compound & space group & case & measured & theory & remark & result \\
\hline
InCu2LaO4 & C2/m, no. 12 & (010)-oriented surface, 9.1 Å slab & - & r²SCAN & - & surface energy 0.71 J/m2 \\
NbWO4 & Cmmm, no. 65 & - & - & PBEsol & - & formation energy -2.27 eV/atom \\
gamma-lithium aluminate & - & (001)-oriented surface, 14.1 Å slab & - & PBEsol & - & electron affinity 2.45 eV \\
chalcopyrite SnBeP2 & - & (110)-oriented surface, 9.5 Å slab & - & BLYP & - & theoretical band gap 0.56 eV \\
CoMnSi & Pnma, no. 62 & (100)-oriented surface, 8.4 Å slab & - & PBEsol & - & work function 4.13 eV \\
Bi2Sb2SSe5 & Pm, no. 6 & - & - & PET-OMAD-S+D3(BJ) (machine-learned potential) & - & formation energy -0.33 eV/atom \\
AuSe & C2/m & (010) surface, 7.5 Å film & - & PET-OMAD-S (machine-learned potential) & - & surface energy 0.88 J/m2 \\
germanium diselenide & I-42d, no. 122 & neutral Ge antisite on the Se site, 24-atom supercell, Se-rich conditions & - & PBE & - & formation energy 2.04 eV \\
MoSSe & P-3m1, no. 164 & - & MoSSe (P3m1): band gap = 1.96 eV (film, 1 layer, 13 K, scanning tunnelling spectroscopy) & r2SCAN+rVV10 & - & theoretical band gap 0.67 eV \\
ZnGeBr6 & R3, no. 146 & sheet, 3L & - & HSE06@PBE & doubtful & ionization energy 7.76 eV \\
OsSbSe & P21/c, no. 14 & (100)-oriented surface, 11.7 Å slab & - & PBE & doubtful: it includes the strain energy of another functional's geometry & surface energy 1.27 J/m2 \\
rock-salt titanium carbide & - & (001)-oriented surface, 8.6 Å slab & TiC (Fm-3m): mean surface energy = 1.19 J/m² (face) & PBE & - & surface energy 1.71 J/m2 \\